According to r²SCAN, monoclinic Bi3O4Cl [C2/c] has a V/N of 19.1 A^3/atom. As measured, Bi3O4Cl (C2/c) has a volume of 18.66 Å³/atom (293 K, diffraction).
At the r²SCAN+U level, cubic Co4B6O13 [I-43m] shows a magnetic moment of 0.00 μB per atom.
At the GGA-PBE level, tetragonal K5Te3 [I4/mcm] shows a formation enthalpy of -0.90 eV/atom.
According to r²SCANh, tetragonal CdAl2GeN4 [I-4] has a magnetic moment of 0.00 μB per atom.
At the HSE level, tetragonal RbAgSe [P4/nmm] shows a computed energy band gap of 1.43 eV.
According to r²SCAN, tetragonal RbZr2N3 [I4/mmm] has a formation enthalpy of -1.50 eV/atom.
At the HSE level, In3SbSeS2 [P3m1] shows a computed direct band gap of 0.20 eV.
According to GGA-PBE, monoclinic Cs2GaAlS4 [C2] has a formation enthalpy of -1.21 eV/atom.
At the r²SCAN level, D023 MnPd3 [I4/mmm] shows a calculated density of 10.46 g/cm3, an energy relative to the most stable decomposition products of -4 meV atom⁻¹, an E_coh of 4.25 eV/atom and an electronic density of states at the Fermi level N(E_F) of 0.77 per eV per atom.
According to r²SCAN, MnP-type MoAs [Pnma] has a compression modulus of 179 GPa.
At the GGA-PBE level, tetragonal SrBe2F6 [I4/mcm] shows a formation enthalpy of -3.44 eV/atom.
According to r²SCAN+rVV10, cubic NaNiH3 [Pm-3m] has a magnetic moment of 0.00 μB per atom.
At the r²SCAN+D4 level, GaGeTe2 [P3m1] shows a magnetic moment of 0.00 μB per atom.
According to HSE, CdClF [Imma] has a computed direct band gap of 4.75 eV.
According to r²SCAN+rVV10, GdBi2O4Cl [P4/mmm] has a V/N of 16.7 A^3/atom. In experiments on it, the volume is 16.75 Å³/atom (diffraction).
According to HSEsol, orthorhombic SrCuScTe3 [Cmcm] has a formation enthalpy of -1.33 eV/atom.
According to GGA-PBE, orthorhombic WB2 [Imma] has a magnetic moment of 0.00 μB per atom.
At the r²SCAN+rVV10 level, orthorhombic In5P3Te3 [Pmm2] shows a compression modulus of 46 GPa.
According to r²SCAN+rVV10, Li3Ba2As4 [Ibam] has a formation enthalpy of -0.97 eV/atom.
At the GGA-PBE level, rhombohedral PbPdF6 [R-3] shows a V/N of 17.8 A^3/atom.
At the r²SCAN+rVV10 level, tetragonal CoCl2 [I-42d] shows a computed energy band gap of 1.99 eV. As measured, CoCl2 (R-3m) has an optical gap of 3.35 eV (single crystal, charge-transfer absorption edge).
At the r²SCAN level, monoclinic LiV2O4 [C2/m] shows a magnetic moment of 0.00 μB per atom.
According to GGA-PBE, tetragonal BaLa2NiO5 [P4/mbm] has a V/N of 15.2 A^3/atom.
At the GGA-PBEsol level, cubic Ti2Nb2As3 [I213] shows a V/N of 16.2 A^3/atom.